Computed values

Ga2AlInO6 (space group R3) by PBE -> electron effective mass 0.23 m_e
rocksalt gallium(III) nitride by PBE -> electron effective mass 0.22 m_e [lab value: GaN (wurtzite, P63mc): electron mass 0.2 m_e]
La2ZnP2Te (space group P-6m2), +1.5% biaxial strain in the (0001) plane, other dimensions held by PET-MAD-S 1.6 (machine-learned potential) -> lowest optical phonon at the zone centre (negative if imaginary) 30.70 cm⁻¹
Zr2HfCN2 (space group C2/m), +0.5% biaxial strain in the (001) plane by PBEsol -> density of states within about 0.4 eV of the Fermi level 0.274 states/eV per atom, energy relative to the unstrained cell 0.917 meV/atom, mean in-plane stress, positive in tension 2.575 GPa
Ti2WNiSi4 (space group Pm), +2.4% biaxial strain in the (001) plane by PET-OMat-S (machine-learned potential) -> volume 14.1 Å³/atom
Ge3Si (space group R-3m), +0.5% biaxial strain in the (0001) plane by GFN1-xTB (tight binding) -> volume 23.9 Å³/atom
Al4As3Sb (space group Pmm2), -2.4% biaxial strain in the (100) plane by PBEsol -> volume 23.6 Å³/atom
Hf2Ba3O7 (space group I4/mmm), at 1.5 GPa by r²SCAN -> calculated band gap 4.22 eV
ZrTiMoN3 (space group P3m1) by MACE-MPA-0 (machine-learned potential) -> lowest optical phonon at the zone centre (negative if imaginary) 101.3 cm⁻¹
Ti8Si5Ge3 (space group Pm), +1% biaxial strain in the (001) plane by PBE -> calculated band gap 0.00 eV
AlGa2InSb4 (space group Cm), at 4.5 GPa by PBE -> volume 28.9 Å³/atom
Cs2PtCl6 (space group Fm-3m) by r²SCAN -> static dielectric constant 5.0